crystal; symmetry; case; theory; remark; result; experimental value
SnSi4C5; I-4m2; +1.5% biaxial strain in the (100) plane; GFN1-xTB (tight binding); -; calculated bandgap 1.7 eV; -
MgZn5O6; P3m1; -3% uniaxial strain along [1-100]; GGA-PBEsol; -; "lattice constant a 3.186 Å; unit-cell parameter c 15.71 Å; density 5.263 g/cm^3; mean nearest-neighbor separation 1.967 Å; minimum distance from O to its nearest neighbors 1.952 Å; longest O–X distance (X = first-shell neighbor) 1.978 Å"; -
molybdenum cobalt silicide Mo2Co3Si; P63/mmc; -; GGA-PBE; -; E_f -0.3 eV/atom; -
tantalum niobium tungsten selenide TaNbW2Se8; P-6m2; -; r2SCAN+rVV10; -; calculated bandgap 0.0 eV; -
Al2SeS; P-3m1; -; PBE+D3(BJ); -; K0 33 GPa; -
rutile (titanium(IV) oxide); -; -; GW (G₀W₀@PBE); -; calculated bandgap 3.1 eV; band gap = 3.1 eV (rutile, bulk)
Al8C3Sn3; C2/m; -; GGA-PBEsol; -; "density 4.147 g/cm^3; mean nearest-neighbor separation 2.150 Å; lattice constant a 21.86 Å; b lattice parameter 3.256 Å; unit-cell parameter c 7.130 Å; lattice angle β of the conventional cell 106.3 deg"; -
iron nickel boride FeNiB2; Pmn21; -; GGA-PBEsol; -; volume 8 Å^3/atom; -
perovskite KMgF3; Pm-3m; +3% uniaxial strain along [110], other dimensions held; GGA-PBEsol; -; "min. optical phonon freq. at Γ (imag. as negative) 124.2 cm-1; average electronic part of the relative permittivity 2.084; n_avg (long-wavelength limit, mean over directions) 1.444"; "unstrained KMgF3 (Pm-3m): refractive index = 1.392 (at 589 nm); unstrained KMgF3 (cubic perovskite, Pm-3m): electronic permittivity = 2.04"
Fe2AlB2; Cmmm; +0.8% biaxial strain in the (001) plane; GGA-PBE; -; "electronic DOS in a window of about ±0.2 eV centered on the Fermi energy 0.411 states/eV per atom; electron spin polarization in an energy window around EF -8.76 %; largest local magnetic moment (spin contribution) 1.337 Bohr magnetons; energy relative to the unstrained structure 1.644 meV per atom; mean in-plane stress σ∥ (positive = tensile) 3.440 GPa"; unstrained Fe2AlB2 (Cmmm): ordered moment = 1.22 μB (for Fe, 5 K, SQUID saturation magnetization per Fe atom)
titanium tantalum niobium oxide TiTa2NbO8; Immm; -; CHGNet 0.3.0 (machine-learned potential); -; min. optical phonon freq. at Γ (imag. as negative) 21.27 cm-1; -
strontium ruthenium niobium oxide Sr2RuNbO6; C2/m; +1.6% biaxial strain in the (001) plane; MACE-MPA-0 (machine-learned potential); -; volume 13 Å^3/atom; -
Ba2Au3Sb3O8; R32; -; GGA-PBE; doubtful; minimum distance from Sb to its nearest neighbors 2.148 Å; -
PbWS3Se; P3m1; -; rev-vdW-DF2; -; "density 7.199 g/cm^3; mean nearest-neighbor separation 2.595 Å; lattice constant a 3.499 Å; unit-cell parameter c 12.32 Å; mean distance between the lead site and the 6 closest atoms 2.759 Å"; -
In5PAs2Sb2; Cm; -; GGA-PBEsol; -; volume 30 Å^3/atom; -
NaZnHCl2; Pmmm; -; LDA (VWN); -; calculated bandgap 2.0 eV; -